DFT results

## BIBO (BiB3O6), -2.4% uniaxial deformation along [001]
PBEsol results
remark: without LO-TO splitting
highest zone-center phonon: 1459 cm-1
measured: unstrained BiB3O6 (C2): highest zone-centre phonon 1484 cm⁻¹ (single crystal, 300 K, polarized infrared reflectivity)

## B1 PbSe
PBE results
remark: without LO-TO splitting
highest zone-center phonon: 32 cm-1
measured: zone-centre TO phonon 44 cm⁻¹ (NaCl type, 77 K)

## Ta3NbS8, two-dimensional structure, +3% in-plane biaxial strain
PBEsol results
remark: without LO-TO splitting
highest zone-center phonon: 386 cm-1

## HgZnSSe (R3m), -1.2% uniaxial strain along [0001]
Stillinger-Weber (force field) results
remark: without LO-TO splitting
highest zone-center phonon: 426 cm-1

## RuCoAg2 (Fm-3m, cubic)
SevenNet-l3i5 (machine-learned potential) results
remark: without LO-TO splitting
highest zone-center phonon: 192 cm-1

## InGa3Se3S (P3m1)
PET-OMat-S+D3(BJ) (machine-learned potential) results
remark: without LO-TO splitting
highest zone-center phonon: 298 cm-1

## cubic LiI, at p = 3 GPa
PET-OMat-S (machine-learned potential) results
remark: without LO-TO splitting
highest zone-center phonon: 190 cm-1
measured: LiI (Fm-3m): highest zone-centre phonon 144 cm⁻¹ (film, far-infrared transmission)

## L12 Pd3Au
PBE results
remark: without LO-TO splitting
highest zone-center phonon: 192 cm-1

## N-phase NaNbO3
MACE-MPA-0 (machine-learned potential) results
remark: without LO-TO splitting
highest zone-center phonon: 884 cm-1

## PdPt4Ni3 (P4mm)
EAM (force field) results
remark: without LO-TO splitting
highest zone-center phonon: 246 cm-1

## zinc-blende GaAs, under biaxial strain of -3% in the (001) plane
r2SCAN results
remark: without LO-TO splitting
highest zone-center phonon: 281 cm-1
measured: unstrained GaAs (F-43m): highest zone-centre phonon 267.5 cm⁻¹ (zone-centre TO phonon)

## SrBi2O6 (P-31m, trigonal), +3% uniaxial deformation along [0001]
BLYP results
remark: without LO-TO splitting
highest zone-center phonon: 492 cm-1

## rock-salt NbC (Fm-3m, cubic)
PBEsol results
remark: without LO-TO splitting
highest zone-center phonon: 542 cm-1
measured: zone-centre TO phonon 17 THz (zone-centre optical mode, TO and LO not distinguished)

## NbSe2, two-dimensional structure, +0.75% in-plane biaxial strain
PBE results
remark: without LO-TO splitting
highest zone-center phonon: 279 cm-1

## SnGe4Si (P3m1, trigonal), under biaxial strain of -1.5% in the (11-20) plane
MACE-MPA-0 (machine-learned potential) results
remark: without LO-TO splitting
highest zone-center phonon: 337 cm-1

## cubic perovskite LaAlO3, -3% uniaxial deformation along [111]
PBEsol results
remark: without LO-TO splitting
highest zone-center phonon: 714 cm-1

## HgZnSTe (R3m, rhombohedral), at p = 4 GPa
r2SCAN results
remark: without LO-TO splitting
highest zone-center phonon: 322 cm-1

## NiCuAl5 (Cm, monoclinic)
SevenNet-l3i5 (machine-learned potential) results
remark: without LO-TO splitting
highest zone-center phonon: 370 cm-1

## TlGaSeTe (P-6m2, hexagonal)
PET-OMat-S+D3(BJ) (machine-learned potential) results
remark: without LO-TO splitting
highest zone-center phonon: 272 cm-1

## Ca2SnTiO6 (P4/mmm, tetragonal)
MACE-MPA-0 (machine-learned potential) results
remark: without LO-TO splitting
highest zone-center phonon: 792 cm-1

## MgIn (P4/mmm, tetragonal)
PBE results
remark: without LO-TO splitting
highest zone-center phonon: 186 cm-1

## Zn6SeS2Te3 (P31m, trigonal), +1.6% (0001) biaxial strain, out-of-plane dimension fixed
PBEsol results
remark: without LO-TO splitting
highest zone-center phonon: 290 cm-1

## Ta2AuAg (Pmmm, orthorhombic)
MACE-MPA-0 (machine-learned potential) results
remark: without LO-TO splitting
highest zone-center phonon: 163 cm-1

## Sr2GaTaO6 (Fm-3m)
PBEsol results
remark: without LO-TO splitting
highest zone-center phonon: 860 cm-1

## SnO2 (P42/nmc, tetragonal)
PBEsol results
remark: without LO-TO splitting
highest zone-center phonon: 708 cm-1
measured: SnO2 (rutile, P42/mnm): highest zone-centre phonon 777 cm⁻¹ (single crystal, B2g mode)

## Sb2Se2Te (R-3m, rhombohedral), +3% (0001) biaxial strain, out-of-plane dimension fixed
PBE+D3 results
remark: without LO-TO splitting
highest zone-center phonon: 175 cm-1

## CdHgSSe (P3m1, trigonal), +1.5% uniaxial deformation along [11-20]
Stillinger-Weber (force field) results
remark: without LO-TO splitting
highest zone-center phonon: 356 cm-1

## TaNbC2 (R-3m, rhombohedral), ε = +2.25% along [0001], all other strain components zero
MACE-MPA-0 (machine-learned potential) results
remark: without LO-TO splitting
highest zone-center phonon: 639 cm-1

## tetragonal BaTiO3, -2% uniaxial deformation along [100]
rigid-ion Morse (force field) results
remark: doubtful; without LO-TO splitting
highest zone-center phonon: 660 cm-1
measured: unstrained BaTiO3 (P4mm): highest zone-centre phonon 515 cm⁻¹ (single crystal, Raman)

## HfGe2SiO8 (C2, monoclinic)
MACE-MPA-0 (machine-learned potential) results
remark: without LO-TO splitting
highest zone-center phonon: 981 cm-1

## Mg2AsCl (R3m, rhombohedral), lattice parameters set to Mg2PCl values
PBE+D3(BJ) results
remark: without LO-TO splitting
highest zone-center phonon: 368 cm-1

## AgInSn (F-43m, cubic)
PBE results
remark: without LO-TO splitting
highest zone-center phonon: 118 cm-1